Simulation summary

At the PBE level, orthorhombic SnSi$_{3}$CGe$_{3}$ (space group Pmm2, no. 25) shows a mean atomic volume of 20.0 Å3/atom.
At the PBE level, trigonal CdMn$_{3}$Se$_{4}$ (space group P3m1, no. 156) ((0001) in-plane biaxial strain of +2.4%, no out-of-plane cell relaxation) shows a total magnetic moment per atom of 1.88 Bohr magnetons per atom.
According to LDA, monoclinic SnWSe$_{4}$ (space group P2/m, no. 10) (4 GPa) has an electronic DOS in a window of about ±0.2 eV centered on the Fermi energy of 0.412 states/eV per atom.
According to PET-MAD-S 1.6 (machine-learned potential), zincblende SnGe (remark: without LO-TO splitting) has a top zone-centre optical mode of 226 cm-1.
According to CHGNet 0.3.0 (machine-learned potential), CdZnTe2 (space group P3m1) (-0.75% biaxial strain in the (0001) plane) has an E(ε) − E(0) of 0.346 meV/atom and a half-trace of the in-plane stress tensor (compression negative) of -0.226 GPa.
At the r2SCAN level, CuMgSe2 (space group R3m) (+2% uniaxial strain along [0001]) shows an electronic DOS in a window of about ±0.2 eV centered on the Fermi energy of 0.567 states/eV per atom and an average Fermi velocity of 3.543 10⁵ m/s.
At the WC level, In2BP2As (space group Imm2) (remark: doubtful: the gap is so narrow that the bands may be inverted) shows a conduction-band effective mass of 0.27 m₀.
At the rev-vdW-DF2 level, InGa3Se3S (space group P3m1) (at 3 GPa) shows a conduction-band effective mass of 0.10 m₀.
At the PBE level, hexagonal MoN (space group P6$_{3}$/mmc, no. 194) (applied [11$\bar{2}$0]–[1$\bar{1}$00] shear of +4.5%) shows an electronic DOS in a window of about ±0.2 eV centered on the Fermi energy of 0.399 states/eV per atom, an E(ε) − E(0) of 13.04 meV/atom and a τ$_{shear}$ of 8.890 GPa.
According to PBE, tetragonal FeAu$_{2}$Ni (space group P4/mmm, no. 123) (remark: not the ground state; doubtful) has an electronic DOS in a window of about ±0.2 eV centered on the Fermi energy of 1.305 states/eV per atom.
In the lab, GaAl2N3 (alloy, P63mc) shows a band gap of 4.87 eV (film, optical transmittance and reflectance). According to PBE0@PBE, GaAl2N3 (space group P3m1) (-3% biaxial strain in the (0001) plane, other dimensions held) has a calculated energy band gap of 5.03 eV.
According to PBE, orthorhombic CuNiF$_{4}$ (space group Cmmm, no. 65) (remark: doubtful) has an E$_{form}$ of -1.57 eV/atom.
According to PBEsol, galena (PbS) (space group Fm-3m) (-1.5% uniaxial strain along [001]) has an E(ε) − E(0) of 2.822 meV/atom and a uniaxial normal stress (compression negative) of -2.413 GPa.
According to LDA, hexagonal LiRh (space group P$\bar{6}$m2, no. 187) ((0001) in-plane biaxial strain of -3%, no out-of-plane cell relaxation) has a frequency of the lowest Γ-point optical mode (negative values denote imaginary frequencies) of 184.1 cm-1.
At the PBE level, monoclinic Pd$_{4}$SiGe$_{3}$ (space group Pm, no. 6) shows a mean atomic volume of 16.4 Å3/atom.
At the rigid-ion Morse (force field) level, rhombohedral Mn$_{2}$ZrSnO$_{6}$ (space group R3, no. 146) shows a frequency of the lowest Γ-point optical mode (negative values denote imaginary frequencies) of 135.6 cm-1.